Simulation summary

DFT-PBEsol gives ordered In0.4Ga0.4Al0.2As [R3m, no. 160] ([11-20] axis strained uniaxially by +0.5%) a lattice constant c of 50.59 Å, a density of 5.125 g/cm³, a mean distance to the nearest neighbour of 2.487 Å, a shortest distance from As to its first shell of neighbours of 2.444 Å, a longest distance from As to its first shell of neighbours of 2.636 Å and a mean transverse strain of -0.135 %.

WC gives CuAg3Co2 [P2/m, no. 10] a calculated band gap of 0.00 eV.

PBE+D3(BJ) gives AlB5Sb6 [Amm2, no. 38] a density of 4.884 g/cm³, a mean distance to the nearest neighbour of 2.179 Å, a lattice constant a of 7.226 Å, a lattice constant b of 3.796 Å, a lattice constant c of 20.12 Å and a mean distance from the Sb site to its first shell of neighbours of 2.174 Å.

DFT-PBE gives YLuAl2O6 [P-3m1] (+1% biaxial strain in the (0001) plane) a strain normal to the (0001) plane of -1.019 %.

DFT (LDA) predicts that V2Te3 [R-3] (+2% biaxial strain in the (0001) plane) has a density of states within about 0.2 eV of the Fermi level of 1.149 states/eV per atom, a spin polarisation near the Fermi level of 77.84 % and a largest spin moment on one atom of 1.929 μB.

HSE06@PBE predicts that Ga2InP2As [P3m1, no. 156] (under 6 GPa pressure) has a calculated band gap of 1.36 eV.

DFT-PBEsol gives RuZnP2 [R3m, no. 160] (biaxial ε_∥ = +0.8%, (0001) plane) a volume of 18.6 Å³ per atom.

DFT-PBEsol gives alpha-WSi2 (remark: without LO-TO splitting) a highest zone-center phonon of 447 cm⁻¹. Experimentally, WSi2 (I4/mmm) has a highest zone-centre phonon of 450 cm⁻¹ (film, Raman scattering).